Simulation summary

Formula & Space group & Case & Theory & Remark & Result & experiment \\
\hline
BiPTa$_{2}$O$_{4}$Te$_{4}$ & Cm, no. 8 & - & LAK & - & theoretical band gap 0.52 eV & - \\
Ge3Si3N8 & Pm & -1% uniaxial strain along [001] & PBE & - & mean electron mass 0.37 electron masses & - \\
Al$_{2}$SeS & P3m1, no. 156 & - & LDA & doubtful: it includes the strain energy of another functional's geometry & energy of formation -0.84 eV per atom & - \\
wurtzite gallium(III) arsenide & P6$_{3}$mc, no. 186 & uniaxial strain ∥ [0001]: +1.5% & GW (G0W0@PBE) & - & theoretical smallest direct gap 1.002 eV & unstrained GaAs (F-43m): band gap 1.4 eV (300 K) \\
K3Li3PAs & R3m & - & GW (G0W0@PBE) & - & theoretical band gap 1.78 eV & - \\
PtPdNi2Ge4 & Pm & - & MACE-MPA-0 (machine-learned potential) & - & lowest optical phonon at the zone centre (negative if imaginary) 66.40 cm⁻¹ & - \\
Ru3AuAlB7 & Pm & +1% biaxial strain in the (001) plane & PBE & - & density of states within about 0.4 eV of the Fermi level 0.286 states/eV per atom & - \\
LuLaTa2O8 & P2 & - & r2SCAN & - & mean electron mass 2.02 electron masses & - \\
diindium sulfide & Pn$\bar{3}$m, no. 224 & - & MACE-MPA-0 (machine-learned potential) & - & volume 41.7 Å³ per atom & - \\
Li$_{3}$NaH$_{4}$ & Pmmm, no. 47 & - & SevenNet-0+D3(BJ) (machine-learned potential) & without LO-TO splitting & top optical phonon 1212 cm⁻¹ & - \\
Ga$_{2}$InAs$_{3}$ & I$\bar{4}$m2, no. 119 & -1.6% equibiaxial strain in (001) & GFN1-xTB (tight binding) & - & lowest optical phonon at the zone centre (negative if imaginary) 31.12 cm⁻¹ & - \\
CdZn2O3 & C2 & - & PBE & - & volume 13.8 Å³ per atom & - \\
trigonal ordered GaTe$_{0.25}$Se$_{0.25}$S$_{0.5}$ & P3m1, No. 156 & - & r²SCAN+D3(BJ) & - & theoretical band gap 0.47 eV & - \\
dimanganese phosphide & P$\bar{6}$2m, no. 189 & without spin polarization & revTPSS & doubtful: the average over energy may be far from the value at the Fermi level itself, and can even change the other way & density of states within about 0.2 eV of the Fermi level 1.042 states/eV per atom & - \\
rhombohedral Bi1 Ge1 Sb1 Te4 & R3m, No. 160 & +0.8% [1-100] uniaxial strain & rev-vdW-DF2 & - & energy relative to the unstrained cell 0.254 meV/atom; uniaxial stress, positive in tension 0.383 GPa & - \\
CaPbSn2O6 & I-42m & - & MACE-MPA-0 (machine-learned potential) & - & volume 13.4 Å³ per atom & - \\
Ge3SiO8 & P2/m & +2.4% biaxial strain in the (010) plane, other dimensions held & HSE06@PBE & - & theoretical band gap 3.47 eV & - \\
ZrP2 & Pnma & +3% uniaxial strain along [010] & PBE & - & density of states within about 0.4 eV of the Fermi level 0.178 states/eV per atom; energy relative to the unstrained cell 8.915 meV/atom; uniaxial stress, positive in tension 5.510 GPa & - \\
In$_{4}$CdMgO$_{8}$ & F$\bar{4}$3m, no. 216 & - & PBEsol & - & mean electron mass 0.20 electron masses & - \\
Al$_{6}$CuNi$_{3}$Co$_{2}$ & Cm, no. 8 & -4.5% strain along [001], no Poisson relaxation & PBE & doubtful & energy relative to the unstrained cell 25.41 meV/atom & - \\
ScYN$_{2}$ & C2/m, no. 12 & uniaxial strain ∥ [100]: +0.8% & PBEsol & without LO-TO splitting & top optical phonon 607 cm⁻¹ & - \\
MoSi2-type Ni$_{2}$Ta & - & at 5 GPa & WC & - & volume 12.6 Å³ per atom & Ni2Ta (I4/mmm) at ambient pressure: volume 13.23 Å³/atom (diffraction) \\
NbPb$_{2}$ScO$_{6}$ & Pmm2, no. 25 & - & PBE & - & energy of formation -2.29 eV per atom & - \\
VSn$_{3}$RbO$_{9}$ & P$\bar{6}$c2, no. 188 & - & PBE+U & - & largest spin moment on one atom 0.000 μB & - \\
CdAl$_{13}$Co$_{2}$ & Amm2, no. 38 & (001) in-plane biaxial strain of +1%, no out-of-plane cell relaxation & WC & - & density of states within about 0.4 eV of the Fermi level 0.451 states/eV per atom & - \\
Zr$_{2}$HfS$_{3}$Se$_{3}$ & P3m1, no. 156 & - & r²SCAN+rVV10 & - & mean electron mass 0.61 electron masses & - \\
InAlSb2 & R3m & -1% uniaxial strain along [0001] & PBE & - & lattice constant a 4.555 Å; lattice constant c 22.05 Å; density 4.843 g/cm³; mean distance to the nearest neighbour 2.732 Å; shortest distance from In to its first shell of neighbours 2.820 Å; longest distance from In to its first shell of neighbours 2.853 Å & - \\
Ti3SnO8 & C2/m & +1.2% biaxial strain in the (001) plane & rigid-ion Morse (force field) & - & volume 11.0 Å³ per atom & - \\
Co$_{2}$RuSi$_{6}$ & P$\bar{3}$m1, no. 164 & - & PBEsol & - & volume 13.2 Å³ per atom & - \\
B$_{4}$NPAs$_{2}$ & R3m, no. 160 & - & PET-OMat-S (machine-learned potential) & - & volume 11.5 Å³ per atom & - \\
LiFe2Al3O8 & R3m & - & r2SCAN & - & largest spin moment on one atom 4.050 μB & - \\
pyrite-type ruthenium disulphide & - & at 9 GPa & PET-OMAD-S+D3(BJ) (machine-learned potential) & - & lowest optical phonon at the zone centre (negative if imaginary) 187.8 cm⁻¹ & - \\